According to PET-OMAD-S (machine-learned potential), ordered Si0.5Sn0.5 (#186) has a lowest q = 0 optical phonon frequency ν_opt (minus sign if imaginary) of 47.03 1/cm.
According to MS-PBEl, HfTi2Si3 (#15) (remark: doubtful: it includes the strain energy of another functional's geometry) has a ΔEf of -0.7 eV atom⁻¹.
According to r²SCAN, LiTiRhSn (#216) (same cell size and shape as LiZrRhSn) has a harmonic mean of the directional hole effective masses of 0.918 m_e, a VRH shear modulus G of 47.16 GPa, an aggregate Young's modulus Y (VRH) of 120.6 GPa, a single-crystal elastic constant C11 of 133.0 GPa and a single-crystal elastic constant C12 of 69.56 GPa.
According to SevenNet-0 (machine-learned potential), Mn2Fe4SiGe (#123) (remark: without LO-TO splitting) has a top zone-centre optical mode of 317 1/cm.
According to PBEsol, Nb3Ru5Co4 (#47) (remark: without LO-TO splitting) has a top zone-centre optical mode of 242 1/cm.
At the PET-OMAD-S+D3(BJ) (machine-learned potential) level, AgSbS16F6 (#15) shows a volume per atom of 20 Å³ per atom. Experiment gives AgSbS16F6 (C2/c) a volume of 21.92 Å³/atom (diffraction).
At the PBEsol level, Fe4MnPdPt4Ni2 (#99) shows a volume per atom of 13 Å³ per atom.
According to HSE06+BSE, Ga2AlB2N5 (#160) (at 9 GPa) has a refractive index n at 589 nm with electron-hole interaction of 2.288.